Computed values

DFT (r2SCAN) predicts that GaAlP2 [Pmm2] has an atomic volume of 20.4 Å³ per atom. DFT (r2SCAN) gives NaAcSeTe [R3m] an orientationally averaged effective hole mass (harmonic average) of 0.760 m_0. r²SCAN+SOC gives FrAu3S2 [P-3m1] (at the lattice parameters of FrAg3S2) a theoretical minimum direct energy gap of 1.805 eV. vdW-DF2 predicts that BaSiTeO6 [P-6c2] has a lowest Γ-point phonon frequency excluding acoustic modes (imaginary reported as negative) of 57.81 1/cm. DFT-LDA gives manganese aluminum boride MAB phase [Cmmm] ((001) plane strained biaxially by +1%) a DOS within ~0.2 eV of EF of 0.641 states/eV per atom, a spin polarization near the Fermi level of 16.54 % and a largest atomic spin magnetic moment of 0.362 μB. In the lab, unstrained Mn2AlB2 (Cmmm) shows an ordered moment of 0.71 μB (for Mn, 1.6 K, neutron powder diffraction). DFT (r2SCAN) predicts that BaNa2Mg [Fm-3m] (at the lattice parameters of BaCa2Mg) has a ⟨dNN⟩ of 3.693 angstrom and a mean Na-site bond distance (CN = 8) of 3.693 angstrom. PBEsol+U predicts that Ba2HfTaO6 [P4/mmm] has a theoretical bandgap of 0.00 eV. DFT (PBEsol) gives Ag2AuIn [P4/mmm] a K0 of 115 GPa. DFT (PBEsol) predicts that Sn3Ge3S4Te2 [Cm] has a volumetric mass density of 5.508 g cm⁻³, a ⟨dNN⟩ of 2.653 angstrom, a lattice constant a of 17.78 angstrom, a lattice parameter b of 4.046 angstrom, a unit cell dimension c of 8.182 angstrom and a lattice angle β of the conventional cell of 101.2 °. DFT (PBEsol) predicts that Cs3La3TeS5 [Cm] has a max. Γ phonon freq. (computed cell) of 233.7 1/cm and a ΔE_mix vs. R3m CsLaTe2 and R3m CsLaS2 of 14.67 meV atom⁻¹. DFT (r2SCAN) predicts that TiNbPt6 [P4/mmm] (on the lattice of TiNbRu6) has a ⟨dNN⟩ of 2.710 angstrom and a mean Pt-site bond distance (CN = 12) of 2.722 angstrom. PET-OMAD-S+D3(BJ) (machine-learned potential) predicts that MgCd4Se4S [P1] has a vt (polycrystal) of 1.598 km/s and a θD from elastic constants of 181.3 K. HSE12 predicts that chalcopyrite CuBSe2 [I-42d] ((001) plane strained biaxially by +1%) has a theoretical minimum direct energy gap of 2.647 eV. PET-OMat-S (machine-learned potential) gives Be2STe [I-42d] a Hill-averaged shear modulus GH of 49.51 GPa, a Hill-averaged Young's modulus of 120.0 GPa, a c11 of 118.3 GPa, a c12 of 41.78 GPa, a c13 of 47.40 GPa and a c33 of 115.2 GPa. DFT-LDA gives NaLiCs2S2 [C2/m] an electron effective mass of 0.29 m_0. r²SCAN0 gives Ga5AlP6 [C222] an atomic volume of 20.1 Å³ per atom. DFT (r2SCAN) gives IrRh2Pt [I4/mmm] a DOS within ~0.2 eV of EF of 1.129 states/eV per atom, an average vF of 4.667 10⁵ m/s, a free-carrier plasma energy averaged over all directions of 7.834 eV, a Drude ħω_p (ab-plane component) of 8.351 eV, an ωp ∥ c of 6.682 eV and a ρ × λ (directional average) of 4.646 10⁻¹⁶ Ω m². PET-MAD-S 1.6 (machine-learned potential) predicts that GaAl2NAs2 [Cm] has an atomic volume of 18.7 Å³ per atom. hybrid DFT (HSE06) gives VB3 [R-3m] (remark: without LO-TO splitting) a highest optical phonon frequency at Γ of 945 1/cm. DFT (PBEsol) gives ScAgS2 [P3m1] a lowest Γ-point phonon frequency excluding acoustic modes (imaginary reported as negative) of 59.76 1/cm, an orientationally averaged electronic relative permittivity εr,∞ of 8.908 and a zero-frequency electronic refractive index (directional average) of 2.985. PET-MAD-S 1.6 (machine-learned potential) gives wurtzite-kesterite silver zinc tin sulfide ((001) plane strained biaxially by +1.5%) a lowest Γ-point phonon frequency excluding acoustic modes (imaginary reported as negative) of 29.70 1/cm. hybrid DFT (HSE06) predicts that ditantalum silicide [I4/mcm] ((001) plane strained biaxially by +1.5%) has a theoretical bandgap of 0.00 eV. When unstrained Ta2Si (I4/mcm) is measured, the band gap is 0 eV (metallic, no gap). PET-OMAD-S (machine-learned potential) predicts that TiW3CN3 [P-6m2] has a lowest Γ-point phonon frequency excluding acoustic modes (imaginary reported as negative) of 171.3 1/cm. RPA@r²SCAN gives CuHg2GaSe4 [I-4] a ΔEf of -0.40 eV/atom. DFT (r2SCAN) predicts that Au2Pd2In [C2/m] (at the lattice parameters of Au2Cu2In) has an electron-phonon coupling constant λ of 0.183 and a 300 K electron mean free path of 25.85 nm. hybrid DFT (HSE06) gives CuZn2GaTe4 [I-42m] (+1.6% biaxial strain in the (100) plane, other dimensions held) a lowest Γ-point phonon frequency excluding acoustic modes (imaginary reported as negative) of 59.29 1/cm. HSE06+D3(BJ) predicts that SiSTe [P21/c] has a ΔEf of -0.42 eV/atom. hybrid DFT (HSE06) predicts that MgHfPtZn [F-43m] (at a pressure of 10 GPa) has an atomic volume of 15.9 Å³ per atom. r²SCAN+SOC predicts that potassium hexafluoroosmate(V) [R-3] has a largest atomic spin magnetic moment of 2.213 μB and a maximum absolute m_orb over all atomic sites of 0.098 μB. DFT (PBEsol) predicts that Sn5MgS4Te2 [P3m1] (at the lattice parameters of Cd5MgS4Te2) has a lowest Γ-point phonon frequency excluding acoustic modes (imaginary reported as negative) of -26.29 1/cm. DFT (r2SCAN) predicts that TaTiZnGa [I-4m2] has an ab-plane ρ × λ of 8.715 10⁻¹⁶ Ω m² and a ρ0λ along c of 19.19 10⁻¹⁶ Ω m². DFT-LDA gives MgLi2SiSSe3 [Cm] a ΔEf of -1.04 eV/atom.